tetragonal HfPt₂Ag (space group I4/mmm); HSEsol; volume 16.1 Å3/atom
monoclinic CuSn (space group P2/m); PBEsol+D3(BJ); volume 17.7 Å3/atom; vs experiment: CuSn (P63/mmc): volume 19.33 Å³/atom (diffraction)
trigonal ScInGaN₃ (space group P3m1), under uniaxial strain of +0.75% in the [0001] direction; DFT-PBEsol; volume 11.1 Å3/atom
orthorhombic MgLa₂N₂ (space group Fmmm); DFT-r2SCAN; volume 19.5 Å3/atom